Computed values

r²SCAN run on BaHgSe2 (Pmc21) finished: calculated band gap = 1.16 eV; vs observed: band gap = 1.56 eV (optical diffuse reflectance spectroscopy)